DFT results

formula & space group & case & theory & remark & result & measured \\
\hline
NbN/(AlN)_11/GaN structure at ε = +0% with In in atomic plane 2 of the channel & - & - & our DFT code (LDA) & planes in order from the GaN & sheet density 36.8 10¹²/cm²; mean barrier height 1.71 eV; least buckling of a nitride plane 0.54 Å; depth of the electron gas 3.37 Å; subband splitting 0.874 eV & - \\
natrite (Na$_2$CO$_3$) & - & - & r²SCAN & - & density 2.61 g/cm³; energy above competing phases -234 meV/atom; cohesive energy 4.92 eV/atom & density = 2.55 g/cm³ (natrite), cohesive energy = 2809.5 kJ/mol (enthalpy of atomisation at 298.15 K) \\
KLiS(001) slab & P4/nmm, #129 & - & r²SCAN+rVV10 & - & ionization potential 2.9 eV & - \\
L12 Pt$_3$In & Pm-3m, #221 & - & r²SCAN & - & volume 16 Å³ per atom & volume = 15.86 Å³/atom (diffraction) \\
Cu/Rh(100) (T = 400 K, F = 0.3 ML/s) & - & - & VASP (PBE) & - & terrace barrier 0.561 eV; descent barrier 0.402 eV; log10 of the islands per cm² 12.42; seed left bare at 1 ML 7.53 %; atoms swapped into the seed 0.0 % & - \\
20 nm of Si with 1×10²¹ cm⁻³ P on 1×10¹⁸ cm⁻³ B, after 0.1 s at 1250 °C & - & - & our DFT code (PBEsol) & - & sheet resistance 113 Ω/sq; active dopant at the surface 42.6 10¹⁹ cm⁻³ & - \\
CuGeCl$_3$ & R3, #146 & - & HSE & - & theoretical least direct gap 3.21 eV & - \\
Sr3BN3 & P4/mmm & start: r²SCAN & GW (G0W0 from r²SCAN) & - & theoretical band gap 1.6 eV & - \\
Be-doped GaAs (10^19.21 cm⁻³) grown at 950 °C with an anion share of 0.45 & - & - & our DFT code (r²SCAN) & - & log10 of the holes per cm³ 19.21; acceptor level 0.0202 eV; log10 of the compensating charge per cm³ 13.23; supersaturation -0.808 eV & - \\
double perovskite Cs$_2$NaInF$_6$ & - & - & DD-r²SCANH with spin-orbit coupling & - & excess of the least direct gap over the band gap by DD-r2SCANH 0.00 eV & - \\
K$_4$Ca(CN$_2$)$_3$ & Im-3m, #229 & - & r²SCAN+U ΔSCF & - & Stokes shift of Eu²⁺ 0.28 eV & - \\
LiSi$_2$BO$_6$ & C2, #5 & - & DD-r²SCANH & - & excess of the least direct gap over the band gap by DD-r2SCANH 0.36 eV & - \\
NV⁻ center in 3C-SiC with three Ge cap atoms under (−2, −2, +0.5)% strain & - & - & ΔSCF r²SCAN & - & zero-phonon line 1.115 eV & - \\
zinc-blende AlP & F-43m, #216 & - & HSE & - & theoretical band gap 2.3 eV & band gap = 2.45 eV (zincblende, 298 K, indirect) \\
Be7Te5Se2 & C2 & - & HSE & - & theoretical least direct gap 3.07 eV; density 4.92 g/cm³; energy above competing phases 22 meV/atom & - \\
Pb2(BO3)Br & P321 & - & r²SCAN+rVV10, averaged at 300 K & - & mean hole mass 1.26 mₑ & - \\
LiZn$_2$GaO$_4$ & Pc, #7 & compare: mixture & RPBE against the same mixture & - & energy in RPBE above the mixture of its competing phases 2 meV per atom & - \\
TlAlSi$_3$P$_4$(010) slab & Cm, #8 & - & r²SCAN+rVV10 & - & semilocal ionisation energy 4.48 eV; semilocal electron affinity 3.74 eV & - \\
face-centered cubic Au(211) slab & - & - & GGA-PBE & - & work function 5.1 eV & Au (Fm-3m): work function = 5.1 eV (approximate value) \\
CaZnOS & P6$_3$mc, #186 & - & a hybrid's calculation of manganese's light (HSE06 ΔSCF on r²SCAN+U's structure, scaled to measurement) & - & energy of Mn²⁺'s emission 1.94 eV & - \\
CsLiCdS$_2$ & I-4m2, #119 & - & r²SCAN+rVV10 & - & net magnetic moment 0.0 μB per atom & - \\
Ba$_3$HfTi$_2$O$_9$ & Cm, #8 & - & r²SCAN & - & static permittivity that screens a point charge 120.4 & - \\
SmSI-type HfNCl & - & - & r²SCAN+D4 & - & net magnetic moment 0.0 μB per atom & - \\
Ga$_2$S$_3$(010) slab & Cmc2$_1$, #36 & - & HSE06, with the vacuum from r²SCAN+rVV10 & - & ionisation energy by HSE06 at the most stable face 7.17 eV; electron affinity by HSE06 4.51 eV & - \\